At the PBE+D3(BJ) level, NbWSe4 in P-6m2 shows a mean atomic volume of 20.4 A^3/atom.
At the r²SCAN level, cubic CdCl3Cs in Pm-3m shows a unit-cell edge length a of 5.260 Å, a mass per unit volume of 4.014 g/cc, a nearest-neighbor distance averaged over all atoms of 2.848 Å and an average distance between Cl and its 2 nearest neighbours of 2.630 Å. Experiment gives it a = 5.2 Å (diffraction). Experiment gives CdCl3Cs (P63/mmc) a density of 3.96 g/cm³ (single crystal, measured density).
At the LDA (VWN) level, full-Heusler Co2SnTi shows a magnetization M of 0.45 μ_B/atom. Experimentally, Co2SnTi (Fm-3m) has a saturation moment per atom of 0.482 μB (L2_1).
At the LDA level, a two-dimensional crystal of Cr2S2Se (remark: doubtful: it includes the strain energy of another functional's geometry) shows a heat of formation of -0.15 eV per atom.
According to SCAN, SnPbGeSi in Pmm2 (3 + 3 superlattice) (remark: doubtful: it includes the strain energy of another functional's geometry) has a heat of formation of 0.24 eV per atom.
According to MACE-MPA-0 (machine-learned potential), Bi2AlRuO6 in R3 (1 + 1 superlattice) has a heat of formation of -1.61 eV per atom.
At the SevenNet-0 (machine-learned potential) level, AlMnSi in P4/nmm shows a mean atomic volume of 13.9 A^3/atom.
At the PBE level, Al4NbRu2Ti in P-4m2 shows a mean atomic volume of 15.0 A^3/atom.
At the PBEsol level, CuNi in P-3m1 shows a magnetization M of 0.24 μ_B/atom.
At the PBE level, ordered Mo0.5W0.5N in P-3m1 (3 + 3 superlattice) shows a mass per unit volume of 12.61 g/cc, a nearest-neighbor distance averaged over all atoms of 2.175 Å, a unit-cell edge length a of 2.856 Å, a length of lattice vector c of 17.22 Å, an average distance between Mo and its 6 nearest neighbours of 2.185 Å and an average distance between W and its 6 nearest neighbours of 2.186 Å.
At the rVV10 level, a two-dimensional crystal of GaSe (two layers, turned 180°, Se over Se) shows a computed VBM–CBM gap of 1.51 eV.
According to r²SCAN, GeSiTe2Th2 in P4/mmm (1 + 1 superlattice) has a mass per unit volume of 8.361 g/cc, a nearest-neighbor distance averaged over all atoms of 3.085 Å, a unit-cell edge length a of 4.192 Å, a length of lattice vector c of 18.54 Å, an average distance between Si and its 8 nearest neighbours of 3.013 Å and an average distance between Ge and its 8 nearest neighbours of 3.027 Å.